Calculated properties

orthorhombic Ge2H6O2S (Cmcm), uniaxially strained by -0.75% along [010]
functional: PBEsol+D3(BJ)
calculated Eg: 3.0 eV

orthorhombic Ti3ZrC3 (Cmcm), fixed Ti3VC3 cell
functional: BLYP
DOS near EF (about ±0.4 eV): 0.417 states/eV per atom

trigonal TiNiCuAl (P-3m1), fixed HfNiCuAl cell
functional: r²SCAN+rVV10
DOS near EF (about ±0.2 eV): 0.504 states/eV per atom

ZrTiS4 (P2/m), +3% biaxial strain in the (100) plane, other dimensions held
functional: M08-SO
calculated Eg: 3.8 eV

rhombohedral GeAs2Te4 (R-3m), uniaxially strained by -1% along [11-20]
functional: r²SCAN+rVV10
calculated Eg: 0.2 eV

triclinic MnAu2Ag6 (P-1), uniaxially strained by +2% along [100]
functional: v2-sregTM
magnetic moment: 0.5 μB per atom

cubic Fe3Ge (Fm-3m), uniaxial ε_[111] = +1.5%, ε⊥ = 0
functional: GGA-PBEsol
DOS near EF (about ±0.2 eV): 0.773 states/eV per atom
average band velocity magnitude at EF: 2.754 10⁵ m/s
spin polarisation near the Fermi level: -22.36 %
maximum spin magnetic moment on a single atom: 2.537 μ_B
magnetocrystalline anisotropy energy (positive for an easy axis): 0.001 meV per atom
magnetocrystalline anisotropy energy density (positive for an easy axis): 0.008 MJ/m³
experiment: unstrained Fe3Ge (Pm-3m): ordered moment 2.2 μB (for Fe, by magnetisation measurements)

CsRbNaYCl6 (F-43m), -2.4% biaxial strain in the (001) plane
functional: GGA-PBEsol
E_strained − E_unstrained: 6.539 meV per atom
direction-averaged in-plane stress σip (positive for tension): -1.443 GPa

tetragonal Mn3Ge (I4/mmm)
functional: PET-OMat-S (machine-learned potential)
ΔEf: -0.1 eV atom⁻¹

monoclinic Sc5In2N7 (C2/m), ordered C2/m structure with 48% unlike-atom pairs
functional: vdW-DF-cx
E_rel (reference: C2/m ordering, 38% unlike pairs): 7.133 meV per atom

rhombohedral Ba2AuO2I (R-3m)
functional: HSE03
calculated minimum direct energy gap: 3.222 eV

monoclinic C5H8Te3 (C2/c)
functional: TASK
directional harmonic mean hole mass ⟨1/mh*⟩⁻¹: 1.915 m0

orthorhombic HfZr3Mo2Si4 (Amm2), (001)-plane biaxial strain: -2%
functional: HSE12
remark: doubtful: the average over energy may be far from the value at the Fermi level itself, and can even change the other way
DOS near EF (about ±0.2 eV): 0.221 states/eV per atom

chalcopyrite CdSnP2 (I-42d), -1.5% biaxial strain in the (001) plane
functional: GGA-PBEsol
cell volume per atom: 25 Å^3/atom

orthorhombic Fr3CsBrCl3 (Amm2)
functional: GGA-PBEsol
lowest optical-branch frequency at the BZ center (negative for an imaginary mode): 21.94 cm⁻¹
mean high-frequency relative permittivity: 2.631
onset energy of strong light absorption (abs. coeff. 10/μm): 5.225 eV
optical reflectivity at a wavelength of 589 nm: 7.355 %
real refractive index (589 nm): 1.744
optical extinction coefficient at a wavelength of 589 nm: 0.000

tetragonal Ti5Fe4Au (P4/mmm)
functional: SevenNet-0 (machine-learned potential)
ΔEf: -0.5 eV atom⁻¹

tetragonal LaNi2Ge2 (I4/mmm)
functional: HSE06
ΔEf: -0.7 eV atom⁻¹

cubic Np3Tl (Pm-3m)
functional: PBEsol+SOC
magnetic moment: 2.6 μB per atom

C6H6Br2As2O (P-1)
functional: rVV10
calculated Eg: 0.3 eV

hexagonal CsScS2 (P63/mmc)
functional: MACE-MPA-0 (machine-learned potential)
remark: without LO-TO splitting
top zone-centre optical mode: 360 cm⁻¹

rhombohedral CaBi2S4 (R-3m)
functional: PET-MAD-S 1.6+D3(BJ) (machine-learned potential)
lowest optical-branch frequency at the BZ center (negative for an imaginary mode): 32.96 cm⁻¹

hexagonal La2PdAs2 (P63/mmc), (0001)-plane biaxial strain: +3%
functional: r²SCAN
E_strained − E_unstrained: 23.64 meV per atom
direction-averaged in-plane stress σip (positive for tension): 4.879 GPa

orthorhombic Ti5NbFe6 (Immm)
functional: r²SCAN
remark: doubtful: it includes the strain energy of another functional's geometry
ΔEf: -0.2 eV atom⁻¹

NiPtCuAl3 (Pmm2), at 5 GPa
functional: AM05
DOS near EF (about ±0.2 eV): 0.433 states/eV per atom

hexagonal HgMoF6 (P63/mmc)
functional: r²SCAN+rVV10
onset energy of strong light absorption (abs. coeff. 10/μm): 0.734 eV
optical reflectivity at a wavelength of 589 nm: 3.246 %
real refractive index (589 nm): 1.440
optical extinction coefficient at a wavelength of 589 nm: 0.000
real refractive index (193 nm): 0.993
optical extinction coefficient at a wavelength of 193 nm: 1.315

monoclinic CsSnH (P21/m)
functional: r²SCAN0
calculated minimum direct energy gap: 2.030 eV

V2Cr4C3N3 (P3m1)
functional: HSE06
calculated Eg: 0.0 eV

tetragonal Au5Zn3 (P4/mmm), (001)-plane biaxial strain: +1%
functional: r²SCAN
lattice strain Δd/d0 of the (001) planes: -1.373 %

SrIrRhO6 (P-31m)
functional: HSE06
remark: doubtful: a missing or small moment may come from starting with too little spin, or none
magnetic moment: 0.1 μB per atom

hexagonal Ba3RhC3N3 (P63/m), uniaxially strained by +1.6% along [11-20]
functional: r²SCAN
cell volume per atom: 22 Å^3/atom

LaPdAl (C2/m)
functional: OFR2
DOS near EF (about ±0.2 eV): 0.522 states/eV per atom

tetragonal MoZrTi2O8 (P422), under 4.5 GPa
functional: HSE06
magnetic moment: 0.2 μB per atom